Simulation summary

| Formula | Symmetry | Case | Method | Remark | Result | experiment |
|---|---|---|---|---|---|---|
| Ga₄BiAs₃ | P4̄3m | - | r2SCAN+rVV10 | only rough, in a semimetal | ratio of the second-greatest to the greatest of the three principal plasma energies 1 | - |
| ScNiGe | Pnma | - | DFT (r2SCAN) | - | magnetic moment 0.0 μB per atom | - |
| InSiSb | Imm2 | - | r2SCAN+rVV10 | - | volume 29 Å³ per atom | - |
| YCu₂Ge₂ | I4/mmm | - | DFT (r2SCAN) | - | formation energy -0.6 eV per atom | - |
| BaSn₃O₄ | P6̄2c | - | the RPA on the rivals' mixture (on r2SCAN's orbitals) | - | energy above the rivals' mixture by the RPA 42 meV per atom | - |
| CaSc₂Te₄ | C2/m | temperature: 300 | r2SCAN+rVV10 | - | lattice thermal conductivity in its best direction at 300 K by the Boltzmann equation in r2SCAN 5.10 W/(m K); mean lattice thermal conductivity with one isotope of each element at 300 K by the Boltzmann equation in r2SCAN 3.80 W/(m K); share of the heat-carrying phonons' scattering that is by four-phonon collisions at 300 K by the Boltzmann equation in r2SCAN 6.2 %; free path beyond which half of the heat is carried at 300 K by the Boltzmann equation in r2SCAN 41.1 nm; lattice thermal conductivity along a at 300 K by the Boltzmann equation in r2SCAN 2.30 W/(m K); lattice thermal conductivity along b at 300 K by the Boltzmann equation in r2SCAN 5.10 W/(m K) | - |
| ScGaO₃ | P6₃cm | temperature: 300 | hybrid DFT (HSE06) | - | lattice thermal conductivity in its best direction at 300 K by the Boltzmann equation in HSE06 12.09 W/(m K); mean lattice thermal conductivity with one isotope of each element at 300 K by the Boltzmann equation in HSE06 12.08 W/(m K); share of the heat-carrying phonons' scattering that is by four-phonon collisions at 300 K by the Boltzmann equation in HSE06 3.8 %; free path beyond which half of the heat is carried at 300 K by the Boltzmann equation in HSE06 52.9 nm; lattice thermal conductivity along a at 300 K by the Boltzmann equation in HSE06 11.75 W/(m K); lattice thermal conductivity along b at 300 K by the Boltzmann equation in HSE06 11.75 W/(m K) | - |
| KNbSe3 | P21/c | - | r2SCAN+rVV10 | - | calculated band gap 0.8 eV | - |
| orthorhombic perovskite KNbO₃ | - | - | r2SCAN+rVV10 | - | formation energy -2.8 eV per atom | formation enthalpy = -1336 kJ/mol (orthorhombic perovskite, powder, 298 K, oxide melt solution calorimetry with thermochemical cycle) |
| AgGa₂AsSe₂ | I4̄m2 | - | DFT (r2SCAN) | - | lattice thermal conductivity along a at 300 K by the Boltzmann equation in r2SCAN 2.44 W/(m K); lattice thermal conductivity along b at 300 K by the Boltzmann equation in r2SCAN 2.44 W/(m K); lattice thermal conductivity along c at 300 K by the Boltzmann equation in r2SCAN 0.81 W/(m K); free path beyond which half of the heat is carried at 300 K by the Boltzmann equation in r2SCAN 12.6 nm; mean lattice thermal conductivity with one isotope of each element at 300 K by the Boltzmann equation in r2SCAN 1.91 W/(m K); share of the heat-carrying phonons' scattering that is by four-phonon collisions at 300 K by the Boltzmann equation in r2SCAN 26.1 % | - |
| HoTl | Pm3̄m | - | DFT (r2SCAN) | - | volume 26 Å³ per atom | volume = 25.74 Å³/atom (diffraction) |
| cubic Laves phase GdRh₂ | - | - | DFT (r2SCAN) | - | shear modulus 62 GPa; Young's modulus 165 GPa | - |